DFT results

We ran r²SCAN on Bi1 Ca1 O12 P3 Ti1 in R3c, rhombohedral and found that its band-gap shift per unit pressure is 47.4 meV/GPa, its theoretical volumetric deformation potential of the energy gap is -4.57 eV, its theoretical direct-gap volume deformation potential a_V is -4.45 eV and its incompressibility K is 96.4 GPa.

We ran r2SCAN+U on Ba1 Co1 Na2 O8 V2 in P-3, trigonal and found that its band-gap shift per unit pressure is -30.9 meV/GPa, its theoretical volumetric deformation potential of the energy gap is 2.44 eV, its theoretical direct-gap volume deformation potential a_V is 2.38 eV, its volume scaling exponent of the magnetic moment is -0.03 and its incompressibility K is 79.1 GPa.

We ran r²SCAN on I6 O18 Ti1 Tl2 in R-3, rhombohedral and found that its band-gap shift per unit pressure is -103 meV/GPa, its theoretical volumetric deformation potential of the energy gap is 3.03 eV, its theoretical direct-gap volume deformation potential a_V is 3.03 eV and its incompressibility K is 29.5 GPa.

When Nb3 O24 P6 Y1 in R3, rhombohedral is calculated with r²SCAN, the band-gap shift per unit pressure is 54.3 meV/GPa, the theoretical volumetric deformation potential of the energy gap is -2.96 eV, the theoretical direct-gap volume deformation potential a_V is -3.37 eV and the incompressibility K is 54.6 GPa.

We ran r2SCAN+rVV10 on Bi1 Mg3 Sb1 in P21/m, monoclinic and found that its band-gap shift per unit pressure is -105 meV/GPa, its theoretical volumetric deformation potential of the energy gap is 2.72 eV, its theoretical direct-gap volume deformation potential a_V is 2.68 eV and its incompressibility K is 25.9 GPa.

We ran r²SCAN on Cs3 F9 Hg2 in P-3m1, trigonal and found that its band-gap shift per unit pressure is -6.4 meV/GPa, its theoretical volumetric deformation potential of the energy gap is 0.15 eV, its theoretical direct-gap volume deformation potential a_V is 0.15 eV, its volume scaling exponent of the magnetic moment is 0.35 and its incompressibility K is 23.3 GPa.

When P in Amm2 is calculated with r2SCAN+rVV10, the band-gap shift per unit pressure is -263 meV/GPa, the theoretical volumetric deformation potential of the energy gap is 4.34 eV, the theoretical direct-gap volume deformation potential a_V is 2.08 eV and the incompressibility K is 16.5 GPa. Experimentally, P (A17 orthorhombic, Cmce) has a bulk modulus of 29.8 GPa (300 K, high-pressure powder XRD in diamond anvil cell).

When BaGeO3 (barium germanate) in C2/c, monoclinic is calculated with r²SCAN, the band-gap shift per unit pressure is 70.2 meV/GPa, the theoretical volumetric deformation potential of the energy gap is -4.76 eV and the incompressibility K is 67.7 GPa.